Within PBEsol, Ga₂GeO₅ [Cmcm] is found to have a median energy of optical transitions of 9.582 eV.
Within PET-OMat-S (machine-learned potential), Ni₃IrTi₄ [R-3m] (+0.8% biaxial strain in the (0001) plane) is found to have a strain energy of 1.334 meV atom⁻¹ and an avg. in-plane stress (+ = tension) of 1.911 GPa.
Within PBEsol, In₂AgNi₂Cu₃ [R3m] is found to have a computed energy gap of 0.0 eV.
Ir₆FeTi [P-6m2] was studied in SevenNet-0 (machine-learned potential) (remark: not the ground state), where its minimum optical phonon frequency ω_min at the Γ point (imaginary modes negative) equals 28.83 cm⁻¹.
CGeSi₃ [C2/m] (at 8 GPa) was studied in PBEsol, where its longest Ge–neighbour distance in the first coordination sphere equals 2.034 Å and its relative volume variation equals -6.333 %.
Sb₄Te₃ [R-3m] was studied in LDA (remark: doubtful: it includes the strain energy of another functional's geometry), where its E_f equals -0.1 eV atom⁻¹.
IrCr₂ [Fd-3m] (+1% biaxial strain in the (001) plane, other dimensions held) was studied in HSE06, where its DOS near EF (about ±0.2 eV) equals 0.481 states/eV per atom, its strain energy equals 5.226 meV atom⁻¹ and its avg. in-plane stress (+ = tension) equals 6.858 GPa.
Within r²SCAN, Ga₂CdSiAs₄ [I-42m] is found to have a Debye temperature (elastic) of 326.3 K.
Li2O [Pnma] (-0.75% uniaxial strain along [001]) was studied in HSE06, where its atomic volume equals 8 A^3/atom. As measured, unstrained Li2O (Fm-3m) has a volume of 8.18 Å³/atom (diffraction).
Pb₂Si₂CGe₃ [Cmm2] was studied in HSE06, where its DOS near EF (about ±0.2 eV) equals 0.299 states/eV per atom.
Within HSEsol, In₂Cu₂Pd₃ [R-3m] (-1% biaxial strain in the (0001) plane) is found to have a computed energy gap of 0.0 eV.
Within r²SCAN, AlFe₂Re [F-43m] (on the lattice of MnFe2Al) is found to have an average distance from each atom to its closest neighbor of 2.536 Å and an average nearest-neighbor distance at the 8-coordinate Re site of 2.536 Å.